Formula	Symmetry	Case	experimental value	Functional	Remark	Result
ordered SnPbSe0.25S0.25Te1.5	#2	-	-	r2SCAN	-	theoretical smallest valence-to-conduction band gap at the same k-point 0.438 eV
LaCu2BiO2Se2	Cmm2	-	-	HSE06	-	theoretical smallest valence-to-conduction band gap at the same k-point 1.891 eV; median of the optical transition energies 5.872 eV
B3 BeSe	-	-3% biaxial strain in the (111) plane	unstrained BeSe (zincblende, F-43m): smallest direct gap 5.5 eV (direct gap at zone centre)	HSE06	-	theoretical smallest valence-to-conduction band gap at the same k-point 5.201 eV; hole eff. mass (directional harmonic avg.) 0.344 m_0; strain energy per atom 20.49 meV atom⁻¹; mean in-plane stress (negative in compression) -6.666 GPa
BrCaO6Rh	#149	-2.4% biaxial strain in the (0001) plane	-	PBEsol	-	theoretical smallest valence-to-conduction band gap at the same k-point 0.689 eV
Mg2MnN3	#2	-	-	HSE06	doubtful: the step to a band edge, which was taken from another method's bands, may not hold here	theoretical smallest valence-to-conduction band gap at the same k-point 2.060 eV
Cs2F6Pt	#164	+1.5% shear strain between [1-100] and [11-20]	-	B3LYP	-	theoretical smallest valence-to-conduction band gap at the same k-point 5.061 eV
MgPbSe2	I-42d	-	-	HSE06	-	theoretical smallest valence-to-conduction band gap at the same k-point 2.327 eV; hole eff. mass (directional harmonic avg.) 0.667 m_0
Br6Li2Ti	#162	on the lattice of Li2HfBr6	-	TASK	-	theoretical smallest valence-to-conduction band gap at the same k-point 2.073 eV
Cd3ZnS2Te2	R3m	-0.5% biaxial strain in the (0001) plane	-	HISS+SOC	-	theoretical smallest valence-to-conduction band gap at the same k-point 0.941 eV
IrPSb	#14	-0.8% biaxial strain in the (001) plane	-	TASK	-	theoretical smallest valence-to-conduction band gap at the same k-point 1.359 eV
F3Kr	#14	-	-	HISS+SOC	-	theoretical smallest valence-to-conduction band gap at the same k-point 5.147 eV
ZrSe2O6	P-3m1	-3% biaxial strain in the (0001) plane	-	rev-vdW-DF2	-	theoretical smallest valence-to-conduction band gap at the same k-point 3.733 eV
CuKMgSe2	#13	-	-	DD-PBE0	-	theoretical smallest valence-to-conduction band gap at the same k-point 3.686 eV
CS2	#64	at 2 GPa	-	HSE12s	-	theoretical smallest valence-to-conduction band gap at the same k-point 3.555 eV
La2Mo4O15	#14	-	-	PBEsol	-	theoretical smallest valence-to-conduction band gap at the same k-point 3.236 eV
CdGa2O4	P-42m	-	CdGa2O4 (Fd-3m): band gap 3.5 eV (powder, diffuse reflectance)	DD-r²SCANH	-	theoretical smallest valence-to-conduction band gap at the same k-point 4.094 eV